* Cd2Hg4S3Te3 (space group P3m1): PBEsol (remark: doubtful) Hill-averaged shear modulus G_H 13.13 GPa, Young's modulus (Voigt–Reuss–Hill average) 36.13 GPa, elastic stiffness c11 68.72 GPa, elastic stiffness c12 40.83 GPa, elastic stiffness c13 34.36 GPa, elastic stiffness c33 79.79 GPa
* trigonal MgHg₂S₂Se(112̄0) (space group P3m1, No. 156), slab thickness = 8.4 Å: r2SCAN+D4 VBM depth below vacuum 6.0 eV
* orthorhombic TiPdSi₂(100) (space group Pmn2₁, No. 31), slab thickness = 9.8 Å: PBE (remark: doubtful: it includes the strain energy of another functional's geometry) surface energy σ 1.0 J/m²
* SnSiO4 (space group I41md): MACE-MPA-0+D3(BJ) (machine-learned potential) bulk modulus B 219 GPa
* trigonal BeZn₅O₆ (space group P31m, No. 157): mBJ harmonic average of the effective mass of holes over crystal directions 1.237 m₀
* monoclinic Nb₂W₂MoS₁₀ (space group Cm, No. 8), isolated sheet, layer count 1: rVV10 density of states within about 0.2 eV of the Fermi energy 0.388 states/eV per atom
* hexagonal HfC (space group P6₃/mmc, No. 194), Al_Hf, sublattice concentration 1/16: LDA (remark: doubtful: it includes the strain energy of another functional's geometry) substitution energy E_sub 2.8 eV
* BaSi (space group Cmcm), (001) surface, 16.4 Å film: PBE DOS at E_F 0.385 states/eV per atom
* B2 SiCo(110), slab thickness = 17.7 Å: r²SCAN (remark: doubtful: it includes the strain energy of another functional's geometry) surface energy σ 1.1 J/m²
* monoclinic CaY₂TeSe₃ (space group Pm, No. 6): PBEsol mean nearest-neighbour (NN) distance of tellurium for a coordination number of 4 3.074 Å, mean nearest-neighbour (NN) distance of selenium for a coordination number of 4 2.859 Å
* orthorhombic Sb₂Te₃ (space group Pnma, No. 62), isolated sheet, 2-layer-thick film: LDA calculated minimum direct band gap 0.637 eV
* trigonal Zr₂SSe₂Te (space group P3m1, No. 156): LDA density of states within about 0.4 eV of the Fermi energy 0.499 states/eV per atom
* orthorhombic LiCuS₂(100) (space group Pnnm, No. 58), slab thickness = 11.7 Å: PBE+D3(BJ) calculated minimum direct band gap 0.954 eV
* rhombohedral ScInO₃(0001) (space group R3̄, No. 148), slab thickness = 19.2 Å: LDA calculated minimum direct band gap 3.024 eV
* B2 RhAl (space group Pm3̄m, No. 221): optB86b-vdW (remark: doubtful: it includes the strain energy of another functional's geometry) enthalpy of formation -1.1 eV/atom; vs lab value: formation enthalpy -212.7 kJ/mol, or -1.102 eV/atom (powder, direct synthesis calorimetry)
* Zn2PI (space group R3m), sheet, 1 layer: HSE06@PBE (remark: doubtful) VBM depth below vacuum 5.1 eV
* monoclinic GeSiO₄(001) (space group P2₁, No. 4), slab thickness = 21.4 Å: PBE VBM depth below vacuum 8.1 eV
* rhombohedral InGa₂AlO₆ (space group R3, No. 146), Hg_In, sublattice concentration 1/4: MACE-MPA-0 (machine-learned potential) substitution energy E_sub 4.0 eV
* cubic AlInGa₆Sb₈ (space group F4̄3m, No. 216): PET-OMat-S (machine-learned potential) volume 31 Å3/atom
* hexagonal Pd₂Ge(101̄0) (space group P6̄2m, No. 189), slab thickness = 5.8 Å: PBEsol work function φ 4.8 eV
* In4P2AsSb (space group R3m), neutral P vacancy (site 1 of 2), 32-atom cell, from the pure elements: PET-OMat-S (machine-learned potential) defect formation energy 1.7 eV
* monoclinic ScCu₃In₂O₆(010) (space group C2/m, No. 12), slab thickness = 9.8 Å: PBEsol VBM depth below vacuum 4.5 eV
* monoclinic Al₄N₃P (space group Pm, No. 6), neutral Vac_Al (site 1 of 4), +1.5% biaxial strain in the (001) plane of the ordered structure, 32-atom supercell: PBE maximum host-atom displacement 0.556 Å
* monoclinic Hf₄Zr₂C₃N₃ (space group Cm, No. 8), neutral Vac_Hf (next to 3 C and 3 N), relative to the pure elements, supercell of 24 atoms: PBE defect formation energy 5.4 eV
* monoclinic Pt₂Ni₂Cd₃Sn₃ (space group Pm, No. 6): PBE density of states within about 0.4 eV of the Fermi energy 0.349 states/eV per atom
* tetragonal BaZnPF(100) (space group P4/nmm, No. 129), slab thickness = 4.2 Å: r²SCAN calculated minimum direct band gap 1.532 eV
* TiMoN2 (space group P-6m2), Nb substituting for Ti, 11.1% Nb: r²SCAN density of states within about 0.4 eV of the Fermi energy 0.263 states/eV per atom
* hexagonal HfZr₅N₆ (space group P6̄m2, No. 187), B_N (site 3 of 3), dopant: B, 16.7%: optB88-vdW density of states within about 0.4 eV of the Fermi energy 0.373 states/eV per atom
* monoclinic Pd₂Ni₅(100) (space group C2/m, No. 12), slab thickness = 4.2 Å: LDA net magnetic moment μ 0.6 μB per atom
* monoclinic Si₅C₂Ge₃ (space group Cm, No. 8), Sb_Ge (site 2 of 3), sublattice concentration 1/9: r²SCAN substitution energy E_sub 1.4 eV
* wulfenite (PbMoO₄) (space group I4₁/a, No. 88), (001) surface plane, slab thickness = 6.0 Å: PBEsol surface energy σ 0.2 J/m²
* hexagonal WSiC₂ (space group P6₃mc, No. 186), neutral Vac_C (next to 1 Si and 3 W), relative to the pure elements, supercell of 32 atoms: PBE defect formation energy -0.1 eV